Simulation summary

- K₂SnS₃ (potassium trithiostannate) (No. 62): r2SCAN mean atomic volume 28.8 Å³/atom
- LiAlS₂ (lithium aluminum disulfide) (No. 92): r2SCAN mean atomic volume 20.5 Å³/atom
- Mn₃Ni₄Al (No. 123): r2SCAN mean atomic volume 12.2 Å³/atom
- Li₂TcO₃ (No. 12): r2SCAN mean atomic volume 8.7 Å³/atom
- Ni₄TeS₇ (No. 146): r2SCAN mean atomic volume 16.4 Å³/atom
- Li₂MoO₄ (lithium orthomolybdate) (No. 82): r2SCAN mean atomic volume 13.3 Å³/atom; vs experiment: Li2MoO4 (R-3): volume 13.49 Å³/atom (150 K, diffraction)
- Co3PtO6 (R3): r2SCAN+U mean atomic volume 9.9 Å³/atom
- Rb₂PdTe (No. 63): HSE06 mean atomic volume 35.6 Å³/atom
- LaMn₃Ni₃ (No. 194): r2SCAN mean atomic volume 15.5 Å³/atom
- Cr₂PSe₃Br₃ (No. 9): PBE mean atomic volume 26.3 Å³/atom
- HfNb₂Sn (No. 131): PBE mean atomic volume 19.8 Å³/atom
- LuTaO₄ (lutetium orthotantalate) (No. 141): PBE mean atomic volume 14.4 Å³/atom; vs experiment: LuTaO4 (P2/c): volume 11.92 Å³/atom (diffraction)
- ZrTiN₂Cl₂ (No. 11): r2SCAN+rVV10 mean atomic volume 18.2 Å³/atom
- CdAu₂SiTe₄ (No. 82): r2SCAN+rVV10 mean atomic volume 30.3 Å³/atom
- TiOBr (Pmmn): PBE mean atomic volume 20.8 Å³/atom; vs experiment: volume 18.77 Å³/atom (diffraction)
- RhBC₃N₃(CN) (No. 38): r2SCAN mean atomic volume 12.0 Å³/atom
- beta-strontium hafnium sulfide: r2SCAN+D3 mean atomic volume 22.9 Å³/atom
- KUF4 (P-6): r2SCAN mean atomic volume 15.4 Å³/atom
- (As₄S₅)(As₄S₄Cl₂) (No. 1): r2SCAN+D4 mean atomic volume 28.6 Å³/atom
- K2VO2(AsO4) (P1): r2SCAN+rVV10 mean atomic volume 15.4 Å³/atom
- Cs₂SrSnI₆ (No. 123): r2SCAN+rVV10 mean atomic volume 49.2 Å³/atom
- Rb2NaAgSe2 (P-6m2): r2SCAN+rVV10 mean atomic volume 29.8 Å³/atom
- beta-silver orthomolybdate: r2SCAN mean atomic volume 14.3 Å³/atom; vs experiment: volume 14.45 Å³/atom (298 K, diffraction)
- UCuAs2 (P4/nmm): r2SCAN mean atomic volume 19.2 Å³/atom